Cs₂Li₂ThSe₄ [C2/m, no. 12], neutral point defect v_Li, 27-atom cell / DFT (r2SCAN) / computed widest DOS gap near the Fermi level EF 2.331 eV / computed E_LUMO − E_HOMO 0.000 eV
Al₂BiSbO₈ [Cmmm, no. 65] / DFT (r2SCAN) / computed widest DOS gap near the Fermi level EF 1.255 eV
InGaN2 [Cc], neutral Cu interstitial, 32-atom cell / r²SCAN+D3(BJ) / computed widest DOS gap near the Fermi level EF 0.817 eV / computed E_LUMO − E_HOMO 0.000 eV [experiment: In0.5Ga0.5N (alloy, wurtzite, P63mc): band gap = 1.75 eV (film, 295 K, optical absorption)]
AlICl₆ [P2₁, no. 4] / HSE06+D3(BJ) / computed widest DOS gap near the Fermi level EF 3.436 eV / computed E_LUMO − E_HOMO 3.436 eV
CsCdN₃O₆ [R3, no. 146], point defect S_N, 8.33% S / DSH / computed widest DOS gap near the Fermi level EF 4.591 eV / computed E_LUMO − E_HOMO 4.591 eV / total spin magnetic moment of the cell 1 μB / maximum site-projected spin moment 0.198 μB
Zn6S5Se [C222] / hybrid DFT (HSE06) / computed widest DOS gap near the Fermi level EF 3.071 eV / computed E_LUMO − E_HOMO 3.071 eV
Sr₃Cr₂O₈ [C2, no. 5], neutral point defect v_Sr (10-fold site), 26-atom cell / HSE12s (remark: doubtful: the result may owe much to the strain of another method's geometry) / computed widest DOS gap near the Fermi level EF 1.764 eV / computed E_LUMO − E_HOMO 1.764 eV
tetragonal HfO₂, point defect Cr_Hf, 1 in 8 / B3LYP / computed widest DOS gap near the Fermi level EF 4.510 eV / computed E_LUMO − E_HOMO 4.510 eV / total spin magnetic moment of the cell 2 μB / maximum site-projected spin moment 1.727 μB [experiment: HfO2 (phase not stated): band gap = 6.0 eV (gate oxide)]
SrCuSeF [P4/nmm] / DD-r²SCANH / computed widest DOS gap near the Fermi level EF 3.101 eV / computed E_LUMO − E_HOMO 3.101 eV [experiment: SrCuSeF (P4/nmm): band gap = 2.8 eV (film, UV-vis-NIR optical transmission)]
CaWO₄ [I4₁/amd, no. 141], vanadium replacing W, 1 in 6 / DFT (r2SCAN) / computed widest DOS gap near the Fermi level EF 3.989 eV / computed E_LUMO − E_HOMO 0.307 eV
K₂MnCl₆ [Fm3̄m, no. 225], point defect S_Cl, 1 in 24 / RS-DDH (remark: doubtful) / computed widest DOS gap near the Fermi level EF 1.702 eV / computed E_LUMO − E_HOMO 1.702 eV
Cs₂NaAsBr₆ [Fm3̄m, no. 225], neutral point defect Brᵢ, 30-atom cell / DSH (remark: doubtful) / computed widest DOS gap near the Fermi level EF 2.958 eV
Al₂CS [I4̄2d, no. 122], point defect As_S, 1 in 10 / hybrid DFT (HSE06) / computed widest DOS gap near the Fermi level EF 1.309 eV / computed E_LUMO − E_HOMO 0.593 eV / total spin magnetic moment of the cell 1 μB / maximum site-projected spin moment 0.320 μB
CrOF₃ [P4₁, no. 76], neutral point defect v_F (site 2 of 3), 40-atom cell / DD-RSH-CAM / computed widest DOS gap near the Fermi level EF 5.744 eV / computed E_LUMO − E_HOMO 5.744 eV / total spin magnetic moment of the cell 9 μB / maximum site-projected spin moment 2.072 μB
Rb₂Cu₂TiS₄ [P4₂/mcm, no. 132] / DFT-PBEsol / computed widest DOS gap near the Fermi level EF 1.607 eV / computed E_LUMO − E_HOMO 1.607 eV [experiment: band gap = 2.19 eV (optical absorption)]
MgCd2S2Se [Cm] / DSH / computed widest DOS gap near the Fermi level EF 3.037 eV / computed E_LUMO − E_HOMO 3.037 eV
Ca₄Sn₃GeN₈ [R3̄m, no. 166], point defect In_Sn, 1 in 6 / hybrid DFT (HSE06) / computed widest DOS gap near the Fermi level EF 1.715 eV / computed E_LUMO − E_HOMO 0.000 eV / total spin magnetic moment of the cell 1 μB / maximum site-projected spin moment 0.198 μB
trigonal Se [P3₁21, no. 152] / GW (G0W0@r²SCAN) / computed widest DOS gap near the Fermi level EF 1.274 eV / computed E_LUMO − E_HOMO 1.274 eV [experiment: band gap = 1.8 eV (0 K)]
tetragonal GeS₂ [I4̄2d, no. 122], neutral point defect Xeᵢ, 30-atom cell / hybrid DFT (HSE06) / computed widest DOS gap near the Fermi level EF 3.148 eV / computed E_LUMO − E_HOMO 3.148 eV [experiment: undoped GeS2 (phase not stated): band gap = 3.4 eV]
B20 RuGe / HISS+SOC / computed widest DOS gap near the Fermi level EF 0.754 eV / computed E_LUMO − E_HOMO 0.754 eV [experiment: band gap = 0.15 eV (B20 cubic, ceramic, electrical resistivity)]
Li₂MgSi [F4̄3m, no. 216], neutral point defect v_Mg, 64-atom cell / DFT (r2SCAN) (remark: doubtful: the moment doesn't fit the electron count, so bands are partly filled on this k-mesh) / computed widest DOS gap near the Fermi level EF 0.231 eV / computed E_LUMO − E_HOMO 0.000 eV
Cd₃B₂O₆ [P1̄, no. 2], neutral point defect Cdᵢ, 44-atom cell / optPBE-vdW / computed widest DOS gap near the Fermi level EF 1.173 eV / computed E_LUMO − E_HOMO 1.173 eV
Hg₃Zn₂Se₂Te₃ [Cm, no. 8], neutral point defect v_Te (site 3 of 3), 30-atom cell / DFT (r2SCAN) / computed widest DOS gap near the Fermi level EF 0.832 eV / computed E_LUMO − E_HOMO 0.832 eV
PbFCl-type CaHCl [P4/nmm], Y substituting for Ca, 1 in 8 / hybrid DFT (HSE06) / computed widest DOS gap near the Fermi level EF 4.094 eV / computed E_LUMO − E_HOMO 0.712 eV / total spin magnetic moment of the cell 1 μB / maximum site-projected spin moment 0.240 μB
Ba2BiTaO6 [R-3], W substituting for Ta, 1 in 4 / DD-RSH-CAM (remark: doubtful) / computed widest DOS gap near the Fermi level EF 2.158 eV [experiment: Ba2BiTaO6 (R-3): band gap = 3.2 eV (film, 40 nm, optical absorption)]
LiLuC2O6 [R-3], Ba substituting for Lu, 1 in 4 / r²SCAN+rVV10 / computed widest DOS gap near the Fermi level EF 5.322 eV / computed E_LUMO − E_HOMO 0.000 eV
CdZnS₂ [I4̄m2, no. 119], point defect Al_Zn, 1 in 8 / r²SCAN+rVV10 / computed widest DOS gap near the Fermi level EF 1.794 eV / computed E_LUMO − E_HOMO 0.000 eV
GeSi₄O₁₀ [F222, no. 22] / hybrid DFT (HSE06) / computed widest DOS gap near the Fermi level EF 7.057 eV / computed E_LUMO − E_HOMO 7.057 eV
Ga₃AlNP₃ [P3m1, no. 156], neutral point defect Ga_Al, 32-atom cell / PBEsol0 / computed widest DOS gap near the Fermi level EF 0.860 eV / computed E_LUMO − E_HOMO 0.860 eV
Ni₂GeO₄ [Fd3̄m, no. 227] / DSH / computed widest DOS gap near the Fermi level EF 4.367 eV / computed E_LUMO − E_HOMO 4.367 eV / maximum site-projected spin moment 1.827 μB [experiment: ordered moment = 2.2 μB (cubic, for Ni, 4.2 K)]
scheelite-type SrMoO₄ [I4₁/a, no. 88], point defect Ni_Mo, 1 in 4 / hybrid DFT (HSE06) / computed widest DOS gap near the Fermi level EF 1.810 eV / computed E_LUMO − E_HOMO 1.810 eV / total spin magnetic moment of the cell 4 μB / maximum site-projected spin moment 1.204 μB
Ca3MgO4 [Cmmm], Sb substituting for Mg, 1 in 4 / optPBE-vdW / computed widest DOS gap near the Fermi level EF 1.965 eV / computed E_LUMO − E_HOMO 0.000 eV